Simulation summary

formula  space group  system  experiment  theory  V/N [Å3/atom]
Ti2CrMnO6  P1  -  -  PBE+U  11.2
AuCrO2  R-3m  -  -  MACE-MPA-0 (machine-learned potential)  12.8
zinc-blende ZnSe  F4̄3m  -  volume 22.55 Å³/atom (diffraction)  GGA-PBEsol  22.4
ordered InTe₀.₅S₀.₅  Fmmm  -  -  r2SCAN meta-GGA  30.2
ordered GeS₀.₅Se₀.₅  R3̄m  -  -  GGA-PBEsol  20.2
B₂AlSb₃  Imm2  -  -  GGA-PBE  22.1
C40 VSi₂  -  -  volume 12.82 Å³/atom (diffraction)  r2SCAN meta-GGA  12.5
Sn3Se2Te  Immm  -  -  GGA-PBEsol  27.9
ordered Ga₀.₅Al₀.₅N  P3m1  at p = 0.5 GPa  -  r2SCAN+D3(BJ)  11.0
Hg₆SeTe₅  P3̄m1  -  -  GGA-PBE  28.0
Sc₂GaN₃  P3̄m1  -  -  GGA-PBEsol  10.6
hexagonal close-packed Ni  -  -  Ni (Fm-3m): volume 10.94 Å³/atom (293 K, diffraction)  r2SCAN meta-GGA  10.6
B2 Mo₀.₅W₀.₅  -  -  -  GGA-PBE  16.0
awaruite (Ni₃Fe)  -  +2.4% (110) biaxial strain  unstrained Ni3Fe (Pm-3m): volume 11.14 Å³/atom (diffraction)  EAM (force field)  10.8
ZrWN2  P-6m2  -  -  WC  12.7
wurtzite GaN  P63mc  +2.4% biaxial strain in the (11-20) plane  unstrained GaN (P63mc): volume 11.52 Å³/atom (diffraction)  GGA-PBE  12.2